Simulation summary

Crystal & Space group & System & measured & Functional & Remark & Result \\
\hline
NdB4 & P4/mbm, tetragonal & - & a = 7.219, c = 4.102 Å (tetragonal) & HSEsol & - & a 7.182 angstrom; c 4.085 angstrom \\
Cr2AlC MAX phase & P63/mmc & - & - & PBE & in its own antiferromagnetic order & magnetic moment per atom 0.00 μB/atom \\
rock-salt AgCl & - & - & shear modulus = 8.1 GPa (rock salt, 300 K, Hill average of single-crystal constants, ultrasonic pulse), Young's modulus = 20 GPa, Poisson's ratio = 0.414 (isotropic average of measured elastic constants), C11 = 58.6 GPa (295 K), C12 = 36.46 GPa (single crystal, 300 K) & MS2 & - & shear modulus (isotropic average) 7.14 GPa; aggregate Young's modulus 20.4 GPa; isotropic Poisson's ratio 0.431; elastic modulus C11 67.3 GPa; elastic modulus C12 40.1 GPa; elastic modulus C13 40.1 GPa \\
AlB2-type MgB2 & - & - & Debye temperature = 900 K (calorimetric, specific heat) & revPBE+D3 & - & longitudinal elastic wave velocity 11.1 km s⁻¹; transverse sound velocity 7.00 km s⁻¹; θD 1073 K \\
tetradymite-type Sb2Te2Se & - & - & - & rVV10 & - & longitudinal elastic wave velocity 3.16 km s⁻¹; transverse sound velocity 1.81 km s⁻¹; θD 182 K \\
C15 HfV2 & Fd-3m & - & bulk modulus = 117 GPa (sound velocity) & PBEsol & - & bulk modulus 156 GPa \\
Na2Ti3O7 & P21/m & - & optical gap = 3.7 eV (pristine, undoped, UV-vis diffuse reflectance) & PBE0 & - & calculated minimum direct band gap 5.67 eV \\
HoAu3 & Pmmn & - & volume = 19.13 Å³/atom (diffraction) & MACE-MPA-0 (a learned potential that was trained on PBE), at its own relaxed structure and not DFT's & - & V/N 20.0 Å³/atom \\
LiCa3OsO6 & R-3c & - & - & r2SCAN & - & longitudinal elastic wave velocity 6.13 km s⁻¹ \\
CuCa2O3 & Immm, orthorhombic & - & - & rVV10 & in its own antiferromagnetic order & magnetic moment per atom 0.00 μB/atom \\
Cr2GeC MAX phase & - & - & a = 2.95 Å (powder, X-ray diffraction) & rVV10 & - & a 2.971 angstrom; c 12.051 angstrom \\
MnTbO3 & Pnma, orthorhombic & - & volume = 11.49 Å³/atom (diffraction) & rVV10 & - & V/N 11.7 Å³/atom \\
CsGeI3 & R3m & - & band gap = 1.74 eV (300 K, band-edge photoluminescence peak) & BEEF-vdW & - & calculated minimum direct band gap 1.39 eV \\
titanite-type CaSi2O5 & - & - & bulk modulus = 178.2 GPa (single crystal, single-crystal X-ray diffraction to 5.9 GPa) & revPBE+D3 & - & bulk modulus 167 GPa \\
SnSr2S3F2 & Pnma, orthorhombic & at the r2SCAN geometry & SnSr2S3F2 (orthorhombic): band gap = 3.06 eV & HSE06 & - & calculated band gap 3.21 eV \\
VCsO3 & Pbcm, orthorhombic & - & volume = 19.11 Å³/atom (diffraction) & HSE06+D3 & - & V/N 18.6 Å³/atom \\